As measured, unstrained BeS (cubic, F-43m) has a density of 2.36 g/cm³ (298 K). As measured, unstrained BeS (sphalerite, F-43m) has a = 4.865 Å (298 K). When zinc-blende beryllium sulfide (uniaxially strained by +1.5% along [111]) is calculated with DFT-PBEsol, the cell length a is 4.853 angstrom, the density is 2.387 g/cm³, the mean nearest-neighbour distance is 2.097 angstrom, the smallest first-neighbour distance of sulfur is 2.097 angstrom, the longest S–X distance (X = first-shell neighbor) is 2.115 angstrom and the mean ε_trans is -0.240 %. In experiments on NaRhO2 (R-3m), a = 3.097, c = 15.527 Å (diffraction). We ran DFT-PBEsol on O3-NaRhO2 (space group R-3m) and found that its cell length a is 3.126 angstrom, its c is 15.28 angstrom, its density is 6.083 g/cm³, its mean nearest-neighbour distance is 2.142 angstrom, its smallest first-neighbour distance of oxygen is 2.063 angstrom and its longest O–X distance (X = first-shell neighbor) is 2.063 angstrom. In experiments on Li2CN2 (I4/mmm), a = 3.69, c = 8.67 Å (tetragonal) and the density is 1.51 g/cm³ (tetragonal). We ran DFT-PBEsol on Li2CN2 (space group I4/mmm) and found that its cell length a is 3.656 angstrom, its c is 8.704 angstrom, its density is 1.539 g/cm³ and its mean nearest-neighbour distance is 1.563 angstrom. We ran DFT-PBEsol on RuGa intermetallic (space group R-3m) and found that its cell length a is 4.230 angstrom, its c is 5.177 angstrom, its density is 10.61 g/cm³, its mean nearest-neighbour distance is 2.589 angstrom and its average nearest-neighbor distance around Ru (CN = 8) is 2.590 angstrom. In experiments on TiAl (tetragonal P4/mmm), a = 2.831, c = 4.067 Å (phase in multiphase Ta-doped Ti-Al alloy, XRD Rietveld refinement). In experiments on TiAl (γ, P4/mmm), the density is 3.83 g/cm³. When γ-titanium aluminide (space group P4/mmm) is calculated with DFT-PBEsol, the cell length a is 2.798 angstrom, the c is 4.031 angstrom, the density is 3.939 g/cm³, the mean nearest-neighbour distance is 2.798 angstrom, the smallest first-neighbour distance of titanium is 2.798 angstrom and the longest Ti–X distance (X = first-shell neighbor) is 2.824 angstrom. As measured, Li2S (Fm-3m) at ambient pressure has a density of 1.64 g/cm³. As measured, Li2S (fluorite, Fm-3m) at ambient pressure has a = 5.71 Å (X-ray diffraction). We ran DFT-PBEsol on cubic lithium sulfide (at p = 15 GPa) and found that its cell length a is 5.240 angstrom, its density is 2.121 g/cm³, its mean nearest-neighbour distance is 2.269 angstrom, its smallest first-neighbour distance of lithium is 2.269 angstrom, its longest Li–X distance (X = first-shell neighbor) is 2.269 angstrom and its relative change in volume ΔV/V_0 is -20.47 %. When ordered Sc0.5Al0.5N (space group P4/mmm) (uniaxially strained by -0.5% along [110]) is calculated with DFT-PBEsol, the cell length a is 3.028 angstrom, the c is 4.316 angstrom, the density is 4.194 g/cm³, the mean nearest-neighbour distance is 2.135 angstrom, the smallest first-neighbour distance of scandium is 2.135 angstrom and the longest Sc–X distance (X = first-shell neighbor) is 2.158 angstrom. In the lab, CuInTe2 (I-42d) shows a = 6.16, c = 12.34 Å (experimental value quoted from Hahn et al.) and a density of 6.1 g/cm³ (chalcopyrite). When chalcopyrite copper indium telluride is calculated with DFT-PBEsol, the cell length a is 6.183 angstrom, the c is 12.40 angstrom, the density is 6.078 g/cm³ and the mean nearest-neighbour distance is 2.620 angstrom.